Calculated properties

HfWO5 (Pm), +3.6% shear strain between [010] and [001] | HSE06@PBE | calculated smallest direct gap 3.499 eV
KSrCO₃F (P6̄m2, No. 187) | HSE06@PBE | calculated smallest direct gap 5.953 eV [experiment: optical gap 6.36 eV (single crystal, UV transmission cut-off wavelength)]
CsNiCl3-type cesium cadmium bromide | DFT (PBEsol) | calculated smallest direct gap 2.824 eV [experiment: optical gap 4.1 eV (experimental value quoted from earlier work)]
lithium hexafluoroaurate (R3̄, No. 148), (0001) plane strained biaxially by +0.8% | HSE06@PBE | calculated smallest direct gap 4.386 eV
Ga₂TeSe (P3m1, No. 156), +1.6% uniaxial deformation along [112̄0], cell otherwise fixed | PBE+D4 (remark: doubtful: the gap is so narrow that the bands may be crossed or inverted) | calculated smallest direct gap 0.151 eV [experiment: GaTe0.5Se0.5 (alloy, monoclinic, C2/m): band gap 1.8 eV (nanostructure, photoluminescence)]
hafnium titanate (Pmmm, No. 47), -0.75% strain applied along the [010] axis | rSCAN | calculated smallest direct gap 2.268 eV
Al₄PAs₂Sb (Pmm2, No. 25), +0.5% strain applied along the [001] axis | HSE06@PBE | calculated smallest direct gap 1.625 eV
beta-silicon nitride (P6₃/m, No. 176) | PBE0 | calculated smallest direct gap 6.692 eV [experiment: Si3N4 (cubic spinel, Fd-3m): band gap 4.8 eV (powder, soft X-ray absorption and emission spectroscopy)]